First-principles data

1. K2Mg2Cd15 (R-3m): r2SCAN magnetic moment per atom 0.00 μ_B/atom
2. SrRhTeO6 (P312): HSE06 (remark: the magnetic order is undecided) magnetic moment per atom 0.11 μ_B/atom
3. Zr2Ni12P7 (P-6): r2SCAN magnetic moment per atom 0.00 μ_B/atom
4. Sb2AsS2 (C2/m): HSE06+D3 magnetic moment per atom 0.00 μ_B/atom
5. BaSnS3 (Pnma): HSE06+D3 magnetic moment per atom 0.00 μ_B/atom
6. PdAu4 (C2/m): r2SCAN magnetic moment per atom 0.00 μ_B/atom
7. YPd5Hg2 (I4/mmm): r2SCAN magnetic moment per atom 0.00 μ_B/atom
8. monoclinic perovskite bismuth manganese trioxide (C2/c): r2SCAN magnetic moment per atom 0.80 μ_B/atom; vs expt.: saturation moment per atom 0.72 μB (monoclinic distorted perovskite, ceramic, 5 K, magnetometry)
9. Ca6RuO8 (Fm-3m): r2SCAN magnetic moment per atom 0.00 μ_B/atom
10. α-cristobalite silicon(IV) oxide: r2SCAN+rVV10 magnetic moment per atom 0.00 μ_B/atom
11. TiNb2C2 (P-3m1): r2SCAN magnetic moment per atom 0.00 μ_B/atom
12. YBiO4 (P2/c): r2SCAN magnetic moment per atom 0.00 μ_B/atom
13. silicon monoselenide (SiSe) (Cmc21): r2SCAN magnetic moment per atom 0.00 μ_B/atom
14. Sr2GaTaO6 (I4/m): PBE0 magnetic moment per atom 0.00 μ_B/atom
15. LiMgAsO4 (Pnma): r2SCAN+U magnetic moment per atom 0.00 μ_B/atom
16. AlGeAs (R3m): r2SCAN magnetic moment per atom 0.00 μ_B/atom
17. Ca3Ni6RuB2 (Cm): r2SCAN magnetic moment per atom 0.00 μ_B/atom
18. TmCuTe2 (P3m1): r2SCAN (remark: 4f moments left out) magnetic moment per atom 0.00 μ_B/atom
19. BiRhS (P213): r2SCAN+rVV10 magnetic moment per atom 0.00 μ_B/atom
20. Bi2Ti4O11 (C2/c): r2SCANh magnetic moment per atom 0.00 μ_B/atom
21. Ga2Si2O7 (P-1): HSE06 magnetic moment per atom 0.00 μ_B/atom
22. SrCrO4 (I41/a): r2SCAN magnetic moment per atom 0.00 μ_B/atom
23. PuBr3-type dysprosium trichloride: r2SCAN+rVV10 (remark: 4f moments left out) magnetic moment per atom 0.00 μ_B/atom
24. alpha-magnesium orthogermanate: r2SCAN magnetic moment per atom 0.00 μ_B/atom